Calculated properties

According to r2SCAN, trigonal CdZn2S2Te (P3m1) has a theoretical max. energy gap near E_F of 0.713 eV and a theoretical HOMO-LUMO gap of 0.713 eV.

According to B1WC, a neutral He vacancy in CaHe2ZrF6 (Fm-3m) (40-atom cell) has a theoretical max. energy gap near E_F of 8.886 eV and a theoretical HOMO-LUMO gap of 8.886 eV.

At the PBE0-1/3 level, Al-site Ga in tetragonal AgCuAl2S4 (I-42m) (site fraction 1/8) shows a theoretical max. energy gap near E_F of 3.833 eV and a theoretical HOMO-LUMO gap of 3.833 eV.

At the HSE06 level, Te-site Al (site 3 of 5) in rhombohedral In7Te10 (R32) (site fraction 1/20) shows a theoretical max. energy gap near E_F of 0.928 eV, a theoretical HOMO-LUMO gap of 0.928 eV, a total spin magnetic moment of the cell of 1 Bohr magnetons and a maximum spin magnetic moment on a single atom of 0.295 Bohr magnetons.

According to r2SCAN+D4, monoclinic Bi3PS3 (P21/m) has a theoretical max. energy gap near E_F of 0.849 eV and a theoretical HOMO-LUMO gap of 0.849 eV.

At the HSE06 level, Sn-site Ga (site 2 of 2) in trigonal Ca9Sn3O2 (P-3m1) (site fraction 1/6) (remark: doubtful: the k-mesh, or the interpolation on it, may be too coarse) shows a theoretical max. energy gap near E_F of 0.261 eV, a theoretical HOMO-LUMO gap of 0.000 eV, a total spin magnetic moment of the cell of 0.500 Bohr magnetons and a maximum spin magnetic moment on a single atom of 0.051 Bohr magnetons.

At the DD-r2SCANH level, Dion–Jacobson layered perovskite CsBa2Nb3O10 shows a theoretical max. energy gap near E_F of 3.496 eV and a theoretical HOMO-LUMO gap of 3.496 eV. Experiment gives CsBa2Nb3O10 (P4/mmm) an optical gap of 3.25 eV (with about 10% of Ba₃Nb₅O₁₅ in the sample, at an unstated temperature, by diffuse reflectance, on a powder).

At the r2SCAN50 level, Hg-site Fe in cubic HgTe (F-43m) (site fraction 1/16) (remark: doubtful) shows a theoretical max. energy gap near E_F of 1.622 eV and a theoretical HOMO-LUMO gap of 1.622 eV. Experiment gives undoped HgTe (F-43m) a band gap of 0.0 eV (300 K).

At the HSE06 level, triclinic Li4Mn2Br7Cl (P1) (near configuration) shows a theoretical max. energy gap near E_F of 4.465 eV, a theoretical HOMO-LUMO gap of 4.465 eV, a total spin magnetic moment of the cell of 20 Bohr magnetons, a maximum spin magnetic moment on a single atom of 4.658 Bohr magnetons and a pair interaction energy (negative = attractive) of -0.005 eV.

At the LDA level, a neutral Y-on-In antisite defect (site 2 of 3) in monoclinic YSc4In3N8 (Pm) (calculated in a cell of 32 atoms) shows a theoretical max. energy gap near E_F of 1.021 eV and a theoretical HOMO-LUMO gap of 1.021 eV.

At the PBEsol0 level, Bi substituting for Se in zinc-blende BeSe (F-43m) (1 in 27) shows a theoretical max. energy gap near E_F of 1.648 eV, a total spin magnetic moment of the cell of 1 Bohr magnetons and a maximum spin magnetic moment on a single atom of 0.306 Bohr magnetons. Experiment gives undoped BeSe (F-43m) a band gap of 4.0 eV.

At the r2SCAN+D3(BJ)-ATM level, Ti-site Zr (site 2 of 3) in triclinic Na2Ti6O13 (P-1) (site fraction 1/12) shows a theoretical max. energy gap near E_F of 3.469 eV and a theoretical HOMO-LUMO gap of 3.469 eV. When undoped Na2Ti6O13 (C2/m) is measured, the band gap is 3.5 eV (powder).